DFT results

MS1 run on Ag2PtPd in P4/mmm finished: calculated band gap = 0.00 eV
DFT-LDA run on HgO2 in Pa-3 finished: volume = 13.3 Å³/atom; vs lab value: HgO2 (Pbca): volume 14.62 Å³/atom (diffraction)